cubic antiperovskite Ca3SnN: theory against experiment

Lattice constant a
- calculated, GGA-PBEsol: 4.842 Å
- experiment: 4.946 Å (powder X-ray diffraction)